With r²SCAN+rVV10, we obtain for Cs5PtRbTe2 (Pnma, No. 62) an average volume per atom of 45 Å3/atom.

With DFT-r2SCAN, we obtain for the (01-1) surface of Bi12RhTa2ReO28 (P1) an E_surf of 0.6 J/m^2.

With DFT-r2SCAN, we obtain for Na6O8W (P21/m, No. 11) an incompressibility of 35 GPa.

Calculations on the (010) surface of Y5Ni6 (Cmmm) with RPBE yield an adsorption energy of atomic hydrogen at the GGA-RPBE level of -0.63 eV, a ΔE_CO* (RPBE) of -1.81 eV and a RPBE adsorption energy of H relative to that of CO of 1.18 eV.

Measurements on CuInSe2 (chalcopyrite, I-42d) find a bulk modulus of 62 GPa. Calculations on CuInSe2 (P2/m, No. 10) with r²SCAN+rVV10 yield an incompressibility of 33 GPa.

With r²SCAN+U, we obtain for AlLiMg7O15V6 (P1, No. 1) an average volume per atom of 10 Å3/atom.

With r²SCAN+rVV10, we obtain for BeGa2O4 (R-3, No. 148) a crystallographic density Dx of 4.57 g cm⁻³, a decomposition energy (negative if stable) of 31 meV atom⁻¹ and an energy of cohesion of 5.42 eV per atom.

Calculations on PdHf18Sn5O48 (C2) with DFT-r2SCAN yield an average volume per atom of 12 Å3/atom.

With DFT-HSE06, we obtain for Cr4MnO14Rb3Sb2 (P-1, No. 2) a calculated Eg^dir of 3.63 eV.

With r²SCAN+rVV10, we obtain for BrCl2In (C2/c, No. 15) a formation enthalpy of -1.3 eV per atom.

With DFT-HSE06, we obtain for CsO3Ta (Fd-3m, No. 227) a calculated band-gap energy of 4.6 eV.

With r²SCAN+rVV10, we obtain for LiMgTe3Y (P6322, No. 182) a crystallographic density Dx of 5.02 g cm⁻³, a decomposition energy (negative if stable) of 37 meV atom⁻¹ and an energy of cohesion of 3.88 eV per atom.

With r²SCAN+rVV10, we obtain for AlLiS2 (P-4m2, No. 115) (face: (0 0 1)) a {001} Wulff area fraction of 14 %.

With the study of doping limits (r²SCAN, against HSE06's band edges), we obtain for normal spinel Mg2SnO4 (Fd-3m) a p-type Fermi-level pinning energy above the valence-band maximum of 1.87 eV and an upper limit of the Fermi level under n-type doping, measured down from the CBM of -0.85 eV.

Calculations on CsBiO2 (Pbcm) with DFT-HSE06 yield a calculated band-gap energy of 3.8 eV.

With DFT-r2SCAN, we obtain for sillenite Bi12GaO20 a crystallographic density Dx of 9.27 g cm⁻³, a decomposition energy (negative if stable) of 23 meV atom⁻¹, an energy of cohesion of 3.95 eV per atom and an electronic DOS g(EF) of 0.38 per eV per atom.

Calculations on RbMo26Bi4 (P4/mmm) with DFT-r2SCAN yield an incompressibility of 106 GPa.

With DFT-HSE06, we obtain for AsBeCs4Ga3O16Ti3 (P1, No. 1) a calculated band-gap energy of 5.5 eV.

In experiments on Ca2Ta2O7 (Fd-3m), the volume is 12.67 Å³/atom (diffraction). Calculations on Ca2Ta2O7 (Fd-3m) with DFT-HSE06 yield an average volume per atom of 13 Å3/atom.

With r²SCAN+rVV10, we obtain for Bi2O2(C4O4) (C2/m) an incompressibility of 48 GPa.

With DFT-PBEsol, we obtain for Al2Co3Sc3Te (P4/nmm, No. 129) a net spin moment of 0.0 Bohr magnetons per atom.

Calculations on Tc2TiV2 (P4/mmm, No. 123) with DFT-r2SCAN yield an incompressibility of 231 GPa.

Calculations on Li2Ni23O24 (P2/m, No. 10) with r²SCANh yield a formation enthalpy of -1.5 eV per atom.

Calculations on CaMo6Na2Se8 (P1, No. 1) with DFT-r2SCAN yield a crystallographic density Dx of 5.74 g cm⁻³, a decomposition energy (negative if stable) of 42 meV atom⁻¹ and an energy of cohesion of 4.34 eV per atom.